Computed values

crystal & space group & system & theory & remark & result & experimental value \\
\hline
UAs2 & P4/nmm & - & revPBE & - & volume 21.5 Å³/atom & volume 21.15 Å³/atom (diffraction) \\
hexagonal Sc3In & P63/mmc & - & BEEF-vdW & - & longitudinal speed of sound 5.07 km/s; transverse speed of sound 2.98 km/s; Debye temperature 344 K & Debye temperature 343 K (from elastic constants, sound velocity) \\
DyCuGe & P63mc & - & BLYP & - & volume 20.1 Å³/atom & - \\
kieserite-type FeSO4·H2O & - & - & hybrid DFT (HSE06) & - & volume 10.4 Å³/atom & volume 10.12 Å³/atom (193 K, diffraction) \\
SnGeS3 & P21/c & - & DFT (LDA) & - & volume 22.6 Å³/atom & volume 24.47 Å³/atom (diffraction) \\
schafarzikite (FeSb2O4) & - & - & rev-vdW-DF2 & - & formation energy -1.28 eV/atom & - \\
L12 CrPt3 & Pm-3m & - & vdW-DF-cx & - & net magnetic moment 0.67 μB/atom & saturation moment per atom 0.545 μB (Cu3Au type, 0 K, ordered state) \\
wurtzite CdSe & - & - & PBE0 & - & bulk modulus 51 GPa & bulk modulus 53 GPa (wurtzite) \\
CoGa2O4 & Imma & DFT+U geometry obtained with the r2SCAN functional & CAM-B3LYP & - & calculated least direct gap 5.87 eV & - \\
Tl6SI4 & P4/mnc & on the r2SCAN+rVV10 structure & HSE06 with spin-orbit coupling & - & calculated least direct gap 1.78 eV & band gap 2.1 eV \\
Na2B8O13 & P21/c & - & LAK & - & formation energy -2.54 eV/atom & formation enthalpy -5902.8 kJ/mol (298 K) \\
KY(TeO3)2 & Pnma & - & optB86b-vdW & - & formation energy -2.02 eV/atom & - \\
Co3O4 & Fd-3m & - & DFT (LDA) & - & bulk modulus 255 GPa & bulk modulus 190 GPa \\
Ba2YInSe5 & Cmc21 & - & optB86b-vdW & - & calculated band gap 1.03 eV & band gap 2.31 eV (powder, diffuse reflectance) \\
KIO4 & I41/a & - & r2SCAN+D3 & - & volume 16.7 Å³/atom & volume 17.49 Å³/atom (diffraction) \\
H3PO4 & P21/c & - & r2SCAN0 & - & calculated band gap 9.10 eV & - \\
BaSrTi2O6 & Fm-3m & - & DFT (LDA) & - & formation energy -3.52 eV/atom & - \\
CeRu2Si2 & I4/mmm & - & rev-vdW-DF2 & - & lattice constant a 4.187 Å; lattice constant c 9.647 Å & a = 4.185, c = 9.794 Å (diffraction) \\
NbFeSb & F-43m & - & LAK & - & spin moment of Nb 0.00 μB; spin moment of Fe 0.00 μB & - \\
Cs2MgSn3Se8 & P212121 & - & DFT (r2SCAN) & - & formation energy -0.89 eV/atom & - \\
γ-Ag2WO4 & Fd-3m & - & r2SCAN0 & - & calculated least direct gap 4.43 eV & band gap 3.21 eV (powder, diffuse reflectance) \\
BaV6O11 & P63/mmc & - & MS2 & - & formation energy -2.67 eV/atom & - \\
Rb3Nb2AsSe11 & Cc & - & AM05 & - & lattice constant a 15.110 Å; lattice constant b 13.801 Å; lattice constant c 10.055 Å; cell angle β 97.18 degrees & - \\
YbFe2O4 & R-3m & - & HSE06+D3 & D3 may have made this false; near a switch in D3 & Debye temperature 429 K & - \\
rock-salt EuTe & Fm-3m & - & optB86b-vdW & the same as without the splitting, since it is a metal in optB86b-vdW & highest phonon at Γ with LO-TO splitting 120 cm⁻¹ & EuTe (phase not stated): zone-centre LO phonon 145 cm⁻¹ (1.8 K, resonant Raman scattering) \\
KI & Fm-3m & - & r2SCANh & - & volume 44.6 Å³/atom & volume 44.09 Å³/atom (diffraction) \\
Cu2SnS3 & Cc & - & vdW-DF2 & without LO-TO splitting & highest zone-center phonon frequency 291 cm-1 & - \\
chalcopyrite CuGaSe2 & - & - & DFT (r2SCAN) & - & longitudinal speed of sound 4.51 km/s; transverse speed of sound 2.41 km/s; Debye temperature 284 K & Debye temperature 275 K (chalcopyrite) \\
rock-salt SnTe & - & - & AM05 & - & lattice constant a 6.298 Å & a = 6.327 Å (β, cubic) \\
AgAsSe2 & R-3m & - & vdW-DF3-opt2 & - & volume 21.3 Å³/atom & volume 22.54 Å³/atom (diffraction) \\
Pb4Ga4GeS12 & P-421c & - & hybrid DFT (HSE06) & - & lattice constant a 12.808 Å; lattice constant c 6.235 Å & a = 12.673, c = 6.128 Å (293 K, diffraction) \\
L10 FePt & - & - & revPBE+D3 & - & longitudinal speed of sound 4.94 km/s; transverse speed of sound 2.74 km/s; Debye temperature 380 K & FePt (L1_0, P4/mmm): Debye temperature 340 K (correlated Debye model) \\